At the PBEsol level, YSc4N5 (R-3m) (-1.6% biaxial strain in the (10-10) plane) shows a V/N of 11.5 A^3/atom.
At the PBE+D3(BJ) level, cubic CaF₂ ((001) biaxial strain, ε = -3%) shows an energy difference ΔE with respect to the unstrained lattice of 14.75 meV/atom and a mean in-plane stress σ_∥ (positive = tensile) of -5.929 GPa.
According to PET-OMAD-S (machine-learned potential), LiTlBr2 (P4/mmm) has a heat of formation of -1.10 eV/atom.
According to r2SCAN, In₄Ga₃As₃Sb₄ (#8) has a heat of formation of -0.29 eV/atom.
At the PET-MAD-S 1.6 (machine-learned potential) level, In₈P₆AsSb (#8) (+1.12% [001]/[010] shear strain) shows an energy difference ΔE with respect to the unstrained lattice of 0.378 meV/atom and a τ of 0.372 GPa.
According to PBEsol, BeZn₃S₃Se (#156) has an electron effective mass m* of 0.19 m₀.
At the PBE0@PBE level, demicheleite-(Cl) (BiSCl) shows a computed bandgap of 3.17 eV. As measured, it has a band gap of 1.89 eV (experimental value quoted from Springer Materials).
According to PBEsol, Ge₃HfO₈ (#71) (uniaxial [010] strain of +0.75%) has a distance from O to its farthest first-shell neighbor of 2.040 Å and a mean transverse normal strain of -0.134 %.
According to PBE, InNaO (P4/mmm) (-0.75% biaxial strain in the (001) plane) has a V/N of 17.3 A^3/atom.
At the PBE level, MoCo₂ (#227) (in the TiCo₂ lattice) shows an average distance from each atom to its closest neighbor of 2.491 Å and a mean distance d_avg of the 16 nearest atoms from the Mo site of 2.793 Å.
At the rigid-ion Morse (force field) level, MgZn₃O₄ (#8) ((100) biaxial strain, ε = -2.4%) shows an energy difference ΔE with respect to the unstrained lattice of 7.998 meV/atom and a mean in-plane stress σ_∥ (positive = tensile) of -4.749 GPa.
At the PET-MAD-S 1.6+D3(BJ) (machine-learned potential) level, akimotoite (MgSiO₃) (#148) shows a bulk modulus B_0 of 207 GPa. Experiment gives it a bulk modulus of 212 GPa (ilmenite structure, 298 K, adiabatic).
At the PBEsol level, W₂Mo₃N₅ (#187) (+1.6% biaxial strain in (0001), no Poisson relaxation) shows an average distance from each atom to its closest neighbor of 2.176 Å, a shortest N–neighbor distance in the first coordination shell of 2.159 Å and a distance from N to its farthest first-shell neighbor of 2.241 Å.
According to PBE+D3(BJ), BiAlPAs (P3m1) (on the lattice of InAlPAs) has a N(E) within ~0.2 eV of E_F of 0.284 states/eV per atom and a Fermi velocity averaged over the Fermi surface of 5.603 10⁵ m/s.
According to MACE-MPA-0 (machine-learned potential), GaAl₂Sb₃ (#119) (+1% [001] uniaxial strain, lateral dimensions fixed) has a minimum optical phonon frequency ω_min at the Γ point (imaginary modes negative) of 59.96 1/cm.
At the PBEsol level, LiBi (P4/mmm) (at 1 GPa) (remark: without LO-TO splitting) shows a highest optical phonon frequency at Γ of 283 1/cm.